LaYNb2O8 (C2, no. 5), uniaxially strained by -0.5% along [010]
functional: MACE-MPA-0 (machine-learned potential)
cell volume per atom: 13.5 Å³/atom

Sr2CoVO6 (P4/mmm, no. 123)
functional: PET-OMat-S (machine-learned potential)
cell volume per atom: 11.8 Å³/atom

TiNbRu4Al2 (P4/mmm, no. 123)
functional: WC
cell volume per atom: 14.1 Å³/atom

CdHgTe2 (Cm)
functional: r²SCAN
calculated minimum direct band gap: 0.174 eV

yttrium oxytelluride (I4/mmm, no. 139), biaxially strained by +1% in the (001) plane
functional: GGA-PBEsol
average electron effective mass: 1.88 m_e

B2 iron monosilicide
functional: GGA-PBEsol
isotropic shear modulus μ (Hill approximation): 117.8 GPa
VRH Young's modulus: 306.6 GPa
Voigt-Reuss-Hill Poisson ratio ν_VRH: 0.301
polycrystalline longitudinal sound velocity: 7.836 km/s
speed of sound (shear waves, polycrystal): 4.182 km/s
Debye characteristic temperature from elastic data: 638.4 K
lab value: FeSi (P213): shear modulus = 116.5 GPa (ultrasonic interferometry with synchrotron X-rays), Young's modulus = 310 GPa, Debye temperature = 680 K (single crystal, from elastic constants, from measured low-temperature elastic constants)

In2Ga3P2As3 (Imm2, no. 44), uniaxially strained by -3% along [001]
functional: DFT-LDA
remark: doubtful: the gap is so narrow that the bands may be inverted
average electron effective mass: 0.02 m_e

silicon dioxide (Fd-3m, no. 227)
functional: PBEsol+D3(BJ)
cell volume per atom: 17.3 Å³/atom
lab value: volume = 15.04 Å³/atom (diffraction)

InGa6Sb7 (Imm2, no. 44)
functional: GGA-PBEsol
cell volume per atom: 29.4 Å³/atom

Sc4AlN5 (I4/mmm, no. 139), pressurized to 10 GPa
functional: GGA-PBE
remark: without LO-TO splitting
ω_max(Γ): 774 1/cm

Ba2PbTi3O9 (P-3m1, no. 164)
functional: MACE-MPA-0+D3(BJ) (machine-learned potential)
elastic stiffness coefficient c44: 96.29 GPa
Voigt-Reuss-Hill Poisson ratio ν_VRH: 0.258
polycrystalline longitudinal sound velocity: 6.882 km/s
speed of sound (shear waves, polycrystal): 3.933 km/s
Debye characteristic temperature from elastic data: 557.8 K

Al3BSb2As2 (Pmm2, no. 25)
functional: PBE+D3
formation energy from the elements: -0.03 eV/atom

ZrTiN2 (P4/mmm, no. 123)
functional: r²SCAN
formation energy from the elements: -1.90 eV/atom

In3Al3P2Sb4 (P3m1)
functional: PET-MAD-S 1.6 (machine-learned potential)
cell volume per atom: 29.0 Å³/atom

Zr3TaSe8 (P2/m, no. 10)
functional: GGA-PBE
calculated bandgap energy: 0.00 eV

PbSiP2 (R3m, no. 160), pressurized to 2 GPa
functional: PBE+rVV10L
cell volume per atom: 24.8 Å³/atom

Rb2KNbO8 (I-42m, no. 121)
functional: MACE-MPA-0 (machine-learned potential)
lowest zone-center optical phonon frequency (negative if imaginary): 46.80 1/cm

hafnium orthosilicate (Cmmm, no. 65)
functional: PBE0@PBE
calculated bandgap energy: 4.54 eV
lab value: HfSiO4 (amorphous): band gap = 6.0 eV

ZrTe2I2, two-dimensional crystal
functional: r²SCAN
average electron effective mass: 1.31 m_e

NiCu3As2 (P-4m2, no. 115), constrained to the PtCu3As2 lattice
functional: SCAN
density of states N(E) averaged over approximately E_F ± 0.2 eV: 0.416 states/eV per atom

B2 MgAg (Pm-3m, no. 221), uniaxially strained by +3% along [110]
functional: PBE+SOC
remark: without LO-TO splitting
ω_max(Γ): 207 1/cm

SiGe (P63/mmc)
functional: revTPSS
cell volume per atom: 17.6 Å³/atom

Nb2MnCo3 (P63/mmc, no. 194)
functional: GGA-PBEsol
magnetic moment per atom: 0.26 μB/atom

LaCuOSe (P4/nmm), +2% biaxial strain in the (001) plane
functional: HSE03
calculated minimum direct band gap: 2.447 eV
lab value: unstrained LaCuOSe (P4/nmm): band gap = 2.8 eV (direct)

CuCo3 (Cmmm, no. 65), constrained to the IrCo3 lattice
functional: WC
magnetic moment per atom: 1.30 μB/atom

SrCaCo2O5 (Pmmm, no. 47)
functional: r2SCAN+rVV10
magnetic moment per atom: 0.59 μB/atom

GeSiO4 (P1, no. 1), C2-ordered, unlike-pair fraction 75%
functional: SCAN
calculated bandgap energy: 4.56 eV

Pb3S2Se (P-3m1), -3% biaxial strain in the (0001) plane, other dimensions held
functional: WC
energy relative to the unstrained structure: 21.43 meV per atom
average in-plane stress (tensile positive): -4.497 GPa

rutile titania (P42/mnm, no. 136), uniaxially strained by -1% along [100]
functional: Buckingham (force field)
energy relative to the unstrained structure: 0.483 meV per atom
axial stress under uniaxial loading (tensile positive): -1.514 GPa

Ba2ZrPbO6 (P4/mmm, no. 123), uniaxially strained by +2% along [001]
functional: r²SCAN
energy relative to the unstrained structure: 4.232 meV per atom
axial stress under uniaxial loading (tensile positive): 4.325 GPa

Pb2BiTaO6 (Fm-3m, no. 225)
functional: r²SCAN
hole conductivity effective mass (directional harmonic mean): 0.334 m_e

double perovskite Ba2CoMoO6
functional: DFT-LDA
magnetic moment per atom: 0.30 μB/atom